[DFT-PBEsol] monoclinic IrNi3Si4 (#6), -0.75% biaxial strain in the (010) plane: calculated electronic band gap = 0.0 eV
[DFT-PBEsol] hexagonal Ti3Co3Ge2Si (#174), at 8 GPa: calculated electronic band gap = 0.0 eV
[GW (G0W0@PBE)] GaN (P-6m2): calculated electronic band gap = 2.1 eV [observed: GaN (P63mc): band gap 3.39 eV (bulk)]
[HSE06@PBE] tetragonal ordered Cs0.5Rb0.5PbCl3 (#123): calculated electronic band gap = 2.5 eV
[PBE0@PBE] monoclinic ordered AlP0.625As0.375 (#6), on the lattice of Ga8P5As3: calculated electronic band gap = 3.1 eV
[DFT (r2SCAN)] D022 tantalum trialuminide, +1% uniaxial strain along [110]: calculated electronic band gap = 0.0 eV [observed: unstrained TaAl3 (I4/mmm): band gap 0 eV (metallic, no gap)]
[PBE0@PBE] monoclinic ordered Ge0.1875Si0.8125 (#8), +2% uniaxial strain along [100]: calculated electronic band gap = 1.6 eV
[hybrid DFT (HSE06)] cubic Cs2MoLiF6 (#225): calculated electronic band gap = 4.5 eV
[DFT (r2SCAN)] Ta2Nb2CN3 (I4/mmm), at 10 GPa: calculated electronic band gap = 0.0 eV
[GW (G0W0@PBE)] wurtzite zinc telluride: calculated electronic band gap = 2.1 eV [observed: ZnTe (P63mc): band gap 2.3 eV (nanostructure, micro-photoluminescence of single nanowires at room temperature)]
[hybrid DFT (HSE06)] GeSiO4 (P-3m1): calculated electronic band gap = 5.8 eV
[DFT (LDA)] orthorhombic NbMo3 (#65), -1% uniaxial strain along [010]: calculated electronic band gap = 0.0 eV
[DFT-PBE] hexagonal ordered Ti0.5Zr0.5C (#186): calculated electronic band gap = 0.0 eV
[hybrid DFT (HSE06)] rhombohedral ordered Cd0.5Mg0.5SnO3 (#146), +2.4% biaxial strain in the (11-20) plane, other dimensions held: calculated electronic band gap = 2.9 eV
[HSE06@PBE] α-germanium monosulfide, -2% uniaxial strain along [010]: calculated electronic band gap = 1.6 eV [observed: unstrained GeS (Pnma): band gap 1.65 eV]
[HSE06@PBE] tetragonal BeZnSnGeP4 (#82): calculated electronic band gap = 1.8 eV
[HSE06@PBE] K2SnGeCl6 (Pm): calculated electronic band gap = 3.9 eV
[PBE+D3(BJ)] trigonal Ag2Sn3 (#164): calculated electronic band gap = 0.0 eV
[DFT (r2SCAN)] trigonal MgIn2HfO6 (#164): calculated electronic band gap = 1.9 eV
[GFN1-xTB (tight binding)] orthorhombic Nb3WS8 (#44) (remark: doubtful: this method may have relaxed the cell to another structure than the given one): calculated electronic band gap = 0.0 eV
[vdW-DF2] cubic LiNiGa2 (#225): calculated electronic band gap = 0.0 eV
[DFT-PBEsol] hcp Co (P63/mmc), +2.4% biaxial strain in the (0001) plane: calculated electronic band gap = 0.0 eV [observed: unstrained Co (P63/mmc): band gap 0 eV (a metal, no gap)]
[optB88-vdW] monoclinic RuIr5 (#12), -3.6% uniaxial strain along [001]: calculated electronic band gap = 0.0 eV
[HSE06@PBE] cubic Ba2Ta2O7 (#227), on the lattice of Sr2Ta2O7: calculated electronic band gap = 2.6 eV